Calculated properties

ordered Mg0.5Hg0.5S in R3m
functional: N12
θD from the mean sound velocity: 222.7 K

AgAl2LiSeTe3 in Cm
functional: BEEF-vdW
average electron effective mass: 0.18 m_0

CdP2 in Pna2_1, under biaxial strain of -1.2% in the (001) plane
functional: HSE
theoretical Eg (direct): 2.377 eV
strain energy Es: 2.287 meV per atom
mean in-plane normal stress in the tension-positive convention: -1.312 GPa
measured: unstrained CdP2 (P43212): band gap 2.02 eV (single crystal, 293 K)

ordered Sc0.5Al0.5N in R3m
functional: LDA
average electron effective mass: 1.26 m_0